We ran DFT (PBEsol) on Ca substituting for Sr (6-fold site) in Sr2PH (P3m1) (1 in 18) and found that its length of lattice vector a is 4.384 Å, its length of lattice vector c is 6.833 Å, its ⟨dNN⟩ (dopant site, 6-fold coordination) is 2.875 Å and its change in average atomic volume is -0.822 %. When an isolated sheet of NbWTe4 (#8) (2-layer) is calculated with DFT-LDA, the WF is 5.2 eV. We ran DFT-LDA on an isolated sheet of Sn4S4Te3Se and found that its WF is 5.0 eV. We ran SCAN on ScInO3(11-20) surface (#161) (thickness t = 8.0 Å) and found that its valence band maximum below the vacuum level is 6.7 eV. We ran DFT (PBE) on spinel CdCr2S4 and found that its ΔHf is -0.7 eV per atom. We ran DFT (r2SCAN) on Y2Sc2Si2O9F (#1) (small pair separation) (remark: doubtful: it includes the strain energy of another functional's geometry) and found that its defect pairing energy (negative when pairing is favourable) is -1.836 eV. We ran DFT (PBEsol) on LaTaO4(100) surface (#119) (thickness t = 6.0 Å) and found that its E_vac − E_CBM is 3.4 eV. We ran DFT (PBE) on LiAlO2(001) surface (#92) (thickness t = 7.8 Å) (remark: doubtful: it includes the strain energy of another functional's geometry) and found that its surface energy is 1.6 J m⁻². When a neutral antimony-on-bismuth antisite defect in a sheet of BiSbSeTe2 (supercell of 35 atoms) is calculated with DFT (PBEsol) (remark: doubtful), the E_vac − E_CBM is 3.7 eV. When As substituting for Se in SiSeS (Pban) (1 in 16) is calculated with PBE+D3 (remark: doubtful: it includes the strain energy of another functional's geometry), the substitutional energy is 1.5 eV. We ran DFT (PBEsol) on MgZnSc4Se8 (#216) and found that its ΔH_mix relative to MgSc2Se4 (I41/amd) and ZnSc2Se4 (I41/amd) is 2.547 meV atom⁻¹ and its hole conductivity effective mass (directional harmonic mean) is 0.329 mₑ. When 2H-AlN(10-10) surface (thickness t = 13.6 Å) is calculated with DFT (PBE), the surface energy is 2.1 J m⁻². We ran DFT (PBEsol) on Pb substituting for In in rock-salt InN (Fm-3m) (1 in 16) and found that its length of lattice vector a is 4.668 Å, its ⟨dNN⟩ (dopant site, 6-fold coordination) is 2.399 Å and its change in average atomic volume is 1.800 %. We ran DFT (PBEsol) on a neutral magnesium-site vacancy in Mg3ZnO4 (#221) (supercell of 32 atoms) (remark: doubtful: the moment doesn't fit the electron count, so bands are partly filled on this k-mesh) and found that its net μ_spin per cell is 0.714 μB and its maximum local spin moment is 0.044 μB. We ran DFT (r2SCAN) on Sn2SiC(11-20) surface (#160) (thickness t = 7.7 Å) and found that its WF is 4.5 eV. When hexagonal close-packed Zn is calculated with WC, the density of states within about 0.2 eV of the Fermi energy is 0.196 states/eV per atom and the avg. Fermi velocity vF is 13.99 10⁵ m/s. We ran DFT (PBE) on MgZnSnO4 (#74) and found that its mass density is 5.465 g/cm3, its mean NN distance is 2.029 Å, its length of lattice vector a is 6.149 Å, its cell parameter along the b axis is 6.176 Å, its length of lattice vector c is 8.719 Å and its average bond length from Zn to its 6 closest atoms is 2.129 Å. We ran DFT (PBE) on WPb2 (#180) and found that its length of lattice vector a is 5.577 Å, its length of lattice vector c is 7.621 Å, its mass density is 14.52 g/cm3, its mean NN distance is 2.994 Å and its shortest interatomic contact is 2.994 Å. When GaAl4Sb5(100) surface (#44) (thickness t = 8.7 Å) is calculated with DFT (PBE) (remark: doubtful: it includes the strain energy of another functional's geometry), the surface energy is 0.6 J m⁻². When BaCu2O2 (#141) is calculated with WC (remark: doubtful: it includes the strain energy of another functional's geometry), the ΔHf is -1.3 eV per atom. When Ca4Bi2O (I4/mmm) is calculated with PBE0@PBE, the theoretical band gap Eg is 2.3 eV. When the (11-20) surface of ScGaN2 (P3m1) (10.1 Å film) is calculated with DFT (PBEsol), the surface energy is 1.4 J m⁻². When CsCl-type CoAl is calculated with MEAM (force field), the average volume per atom is 12 Å^3/atom. We ran DFT-LDA on In3GaSe2S4 (#1) and found that its ΔHf is -0.6 eV per atom. We ran hybrid DFT (HSE06) on a (11-20) film of NaBiS2 (about 8 Å thick ({110} on the underlying cubic axes), with Ti for the outermost Bi) and found that its WF is 3.5 eV. We ran DFT-LDA on a neutral silicon-site vacancy (site 4 of 4) in SnGeSi4N8 (#6) (supercell of 28 atoms) and found that its net μ_spin per cell is 3.999 μB and its maximum local spin moment is 0.809 μB. We ran rev-vdW-DF2 on an isolated sheet of TaSSe (#11) (3-layer) and found that its WF is 5.1 eV. When Ta2MoCo(110) surface (#225) (thickness t = 4.5 Å) is calculated with DFT (PBE), the magnetization M is 0.0 μB per atom. We ran DFT (PBE) on an isolated sheet of orthorhombic SnSe (#62) (3-layer) and found that its E_vac − E_CBM is 3.5 eV. In the lab, SnSe (orthorhombic (GeS-type, Pnma)) shows an electron affinity of 4.03 eV ((100) face, photoemission plus optical absorption). We ran DFT-LDA on the (010) surface of TiTaNbMo3 (Cmm2) (6.8 Å film) and found that its density of states within about 0.2 eV of the Fermi energy is 1.188 states/eV per atom. When SnSiO4(010) surface (#65) (thickness t = 12.7 Å) is calculated with DFT-LDA, the surface energy is 1.5 J m⁻². We ran B3LYP on a neutral phosphorus-site vacancy in AsPS3 (#14) (supercell of 40 atoms) and found that its theoretical energy gap between occupied and unoccupied states is 1.483 eV, its net μ_spin per cell is 1 μB and its maximum local spin moment is 0.383 μB.